DFT results

tetragonal manganese cadmium selenide (MnCd3Se4) (P-42m, No. 111), fixed MnHg3Se4 cell
functional: PBEsol+DMFT
max. long-lived d moment (PM state): 4.822 Bohr magnetons
largest instantaneous d-shell magnetic moment: 4.841 Bohr magnetons

tetragonal nickel silicide (Ni3Si) (I4/mmm, No. 139), fixed Ni3Ge cell
functional: PBEsol
net spin moment: 0.0 μB/atom

orthorhombic intermetallic Nb5Mo (Cmmm, No. 65), -2.4% [010] uniaxial strain
functional: PBEsol
DOS within ~0.2 eV of EF: 1.198 states/eV per atom
strain energy Es: 1.559 meV atom⁻¹
applied uniaxial stress (σ > 0 for tension): -1.376 GPa

ScAu2Al (Fm-3m)
functional: r2SCAN
remark: doubtful: two programs disagree under PBEsol
ρ(300 K): 41 μΩ·cm

orthorhombic Cd2Zn2S3Se (Amm2, No. 38)
functional: LDA
conduction-band effective mass: 0.11 mₑ

Zr3S2Se4 (R3)
functional: r2SCAN+D3(BJ)
reciprocal of the direction-averaged inverse hole effective mass: 0.643 mₑ

Ta2W2Nb (I4mm)
functional: HSE12s
calculated band gap: 0.0 eV

tetragonal intermetallic HfNb2Ru3 (P4/mmm, No. 123)
functional: BEEF-vdW
volume per atom: 16 Å³/atom

monoclinic intermetallic MgHg3RhNi (C2/m, No. 12), at 12 GPa
functional: HSE06
calculated band gap: 0.0 eV

tetragonal cadmium mercury zinc selenide (CdHg2Zn2Se5) (I-4m2, No. 119), biaxially strained by +1% in the (001) plane
functional: r2SCAN+SOC
volume per atom: 27 Å³/atom

hexagonal potassium silver telluride (KAgTe) (P-6m2, No. 187)
functional: MN15-L
reciprocal of the direction-averaged inverse hole effective mass: 0.248 mₑ

monoclinic PbMg3TeSSe2 (Cm, No. 8)
functional: MS2
remark: doubtful: it includes the strain energy of another functional's geometry
formation energy: -1.0 eV atom⁻¹

orthorhombic cesium copper fluoride (CsCu2F3) (Immm, No. 71)
functional: PET-MAD-S 1.6 (machine-learned potential)
remark: doubtful: it relaxed to a cell whose proportions differ from the given one's by over 8%
volume per atom: 17 Å³/atom

tetragonal intermetallic Au3Al (P4/mmm, No. 123)
functional: vdW-DF-cx
formation energy: -0.2 eV atom⁻¹

CaPdCu4 (F-43m)
functional: PET-OMAD-S (machine-learned potential)
formation energy: -0.2 eV atom⁻¹

orthorhombic barium scandium oxide (Ba2ScO3) (Immm, No. 71), -0.75% [001] uniaxial strain
functional: r2SCAN
softest optical mode frequency at q = 0 (negative if unstable): 85.55 cm-1

Rb2PdSeS (C2/m)
functional: HSE06
isotropic shear modulus μ (Hill approximation): 15.10 GPa
VRH-averaged elastic modulus E: 38.94 GPa
highest Gamma-point phonon wavenumber of the calculated cell: 296.4 cm-1
energy relative to the composition-weighted average of Rb2PdS2 and Rb2PdSe2 in their Immm forms: 6.257 meV atom⁻¹
ν (Hill average): 0.289
longitudinal sound speed in the polycrystalline material: 3.340 km/s

orthorhombic Cu2MnSiSe2Te2 (Fmm2, No. 42)
functional: revTPSS
net spin moment: 0.6 μB/atom

monoclinic rubidium potassium fluoride (RbK4F5) (C2/m, No. 12)
functional: HSE06
bulk modulus B: 30 GPa

orthorhombic titanium niobium vanadium nitride (TiNb2VN4) (Pmm2, No. 25)
functional: PBEsol
DOS within ~0.2 eV of EF: 0.413 states/eV per atom
isotropic shear modulus μ (Hill approximation): 194.6 GPa
VRH-averaged elastic modulus E: 486.8 GPa
ν (Hill average): 0.251
longitudinal sound speed in the polycrystalline material: 8.941 km/s
polycrystalline transverse sound velocity: 5.155 km/s

TiWCoCu (Pmmm), +1% uniaxial strain along [001]
functional: HSE06
DOS within ~0.2 eV of EF: 0.624 states/eV per atom
avg. Fermi velocity vF: 4.731 10⁵ m/s

SrThBr6 (R-3)
functional: r2SCAN
remark: doubtful
reciprocal of the direction-averaged inverse hole effective mass: 3.180 mₑ

trigonal Na6OTe2 (P-3m1, No. 164)
functional: PBEsol
conduction-band effective mass: 0.18 mₑ

tetragonal intermetallic CaZr2Ir2 (I4/mmm, No. 139), ε_biax = +3% in the (001) plane, all other strains zero
functional: mBEEF
DOS within ~0.2 eV of EF: 0.757 states/eV per atom
strain energy Es: 32.35 meV atom⁻¹
average in-plane normal stress (+ tensile, − compressive): 7.309 GPa

tetragonal iridium platinum nickel germanide (IrPtNi2Ge2) (P4mm, No. 99)
functional: r2SCAN
DOS within ~0.2 eV of EF: 0.456 states/eV per atom
orientationally averaged unscreened plasma frequency: 3.531 eV
in-plane Drude plasma frequency: 3.531 eV
unscreened plasma frequency along c: 3.532 eV
ρ × λ (directional average): 16.38 10⁻¹⁶ Ω m²
basal-plane resistivity scaling figure of merit (ρ0λ): 16.96 10⁻¹⁶ Ω m²

cubic niobium antimonide (Nb3Sb) (Pm-3n, No. 223), biaxially strained by +1.2% in the (110) plane
functional: HSE06
calculated band gap: 0.0 eV
expt.: unstrained Nb3Sb (Pm-3n): band gap = 0 eV (a metal, no gap)

orthorhombic silver telluride (Ag2Te) (P212121, No. 19)
functional: PET-OMAD-S+D3(BJ) (machine-learned potential)
volume per atom: 21 Å³/atom
expt.: Ag2Te (P21/c): volume = 22.61 Å³/atom (diffraction)

Ca3Y2LuRh6 (Cmmm)
functional: PBEsol
formation energy: -0.6 eV atom⁻¹

monoclinic Sn3SiO8 (C2, No. 5)
functional: vdW-DF-C09
conduction-band effective mass: 0.75 mₑ

Ba4Cd (P-1)
functional: PBEsol
volume per atom: 49 Å³/atom

monoclinic intermetallic HfRh (P21/m, No. 11)
functional: MS0
volume per atom: 17 Å³/atom
expt.: HfRh (Pm-3m): volume = 16.80 Å³/atom (diffraction)

rhombohedral Sn3TeSe8 (R-3m, No. 166), [11-20], [0001] shear strain component = +1.5%
functional: r2SCAN+D3(BJ)
DOS within ~0.4 eV of EF: 0.115 states/eV per atom
strain energy Es: 0.150 meV atom⁻¹
shear stress σs: 0.122 GPa